Task: estimate the DFT (PBEsol) result for rock salt PbSe (Fm-3m).
Answer: volume 28.3 Å³ per atom
In the lab, it shows a volume of 28.45 Å³/atom (120 K, diffraction).

Q: What does DFT (PBEsol) give for cubic SnO2 (Pa-3)?
A: The volume is 11.2 Å³ per atom.
Experiment gives SnO2 (P42/mnm) a volume of 11.91 Å³/atom (diffraction).

Q: What does DFT (PBE) give for cubic ordered Cd0.25Zn0.75Se (P-43m)?
A: The volume is 25.2 Å³ per atom.

Q: What does DFT (PBEsol) give for hexagonal LuLaRu6Sn4 (P6/mmm) (at p = 3 GPa)?
A: The volume is 18.8 Å³ per atom.

Q: What does rev-vdW-DF2 give for cubic Pt2ZnSn (F-43m) (at p = 12 GPa)?
A: The volume is 16.0 Å³ per atom.

Q: What does DFT (PBEsol) give for rhombohedral LiFe6Ga4 (R-3m) (-4.5% (0001) biaxial strain)?
A: The volume is 11.8 Å³ per atom.

Task: estimate the DFT (PBEsol) result for Ba2LaCu3O7 (Pmmm) (+3% uniaxial strain along [001]).
Answer: volume 13.8 Å³ per atom

Q: What does DFT (PBEsol) give for cubic TiNiSi (F-43m) (uniaxial strain ε = +1.6% along [111])?
A: The volume is 14.1 Å³ per atom.
As measured, unstrained TiNiSi (Pnma) has a volume of 13.19 Å³/atom (diffraction).

Task: estimate the PET-OMat-S (machine-learned potential) result for hexagonal WSiC2 (P63mc).
Answer: volume 11.7 Å³ per atom

Task: estimate the SevenNet-l3i5 (machine-learned potential) result for orthorhombic CsGaOSe (Pmm2) (at p = 1 GPa).
Answer: volume 25.3 Å³ per atom

Q: What does DFT-LDA give for tetragonal Sr2MnRePb4 (I-4m2)?
A: The volume is 26.8 Å³ per atom.

Task: estimate the rigid-ion Morse (force field) result for orthorhombic Si2GeO6 (C222).
Answer: volume 14.9 Å³ per atom